Crystal; Space group; Case; Method; Remark; Result; measured
Cd2BiTaO6; R-3; -2% (0001) biaxial strain; PBE; doubtful; electron effective mass m* 0.49 m_0; -
LaCo2Bi2O7; Cmc2_1; -; PBE+U; -; magnetization M 0.42 μB per atom; -
PbSiS3; R3c; [0001] axis strained uniaxially by -1%; PBEsol; -; cell volume per atom 26.6 Å^3/atom; -
AlB2P2Sb; P3m1; P = 10 GPa; HSE06@PBE; -; theoretical energy band gap 0.75 eV; -
SnTi4C3Ge2; P3m1; -; PET-MAD-S 1.6 (machine-learned potential); -; heat of formation 0.03 eV atom⁻¹; -
ZrNbC2; R-3m; in the unit cell of VNbC2; RPBE; -; theoretical energy band gap 0.00 eV; -
InGa3Sb4; P3m1; -; PET-OMat-S (machine-learned potential); -; lowest zone-centre optic mode frequency (negative when imaginary) 28.96 cm^-1; -
alpha-NaAlO2; R-3m; -; LDA+U; -; cell volume per atom 9.2 Å^3/atom; -
Ge2SiC; P-6m2; -; optB86b-vdW; -; cell volume per atom 21.5 Å^3/atom; -
CoRuCu4; R-3m; -; MACE-MPA-0 (machine-learned potential); -; "elastic stiffness constant C11 57.56 GPa; elastic stiffness constant C12 104.2 GPa; elastic stiffness constant C13 97.87 GPa; elastic stiffness constant C33 140.8 GPa; elastic stiffness constant C44 42.51 GPa"; -
CdHgZnTe3; P3m1; [11-20] axis strained uniaxially by -0.8%; PET-OMAD-S (machine-learned potential); -; cell volume per atom 32.2 Å^3/atom; -
HfTiO4; I-4m2; -; rSCAN; -; electron effective mass m* 0.87 m_0; -
cubic CaTiO3; Pm-3m; -; PET-OMat-S (machine-learned potential); -; cell volume per atom 11.8 Å^3/atom; CaTiO3 (Pnma): volume 11.18 Å³/atom (diffraction)
Pb2ZrHfO6; P4mm; -; HSE06; -; theoretical E_g (direct) 3.622 eV; -
HgZnS2; R3m; -; LDA; doubtful: the gap is so narrow that the bands may be crossed or inverted; theoretical energy band gap 0.12 eV; -
ZrGeO4; I-4m2; +1.5% (110) biaxial strain; rigid-ion Morse (force field); doubtful: it relaxed to a cell whose proportions differ from the given one's by over 8%; cell volume per atom 12.5 Å^3/atom; unstrained ZrGeO4 (I41/a): volume 10.41 Å³/atom (diffraction)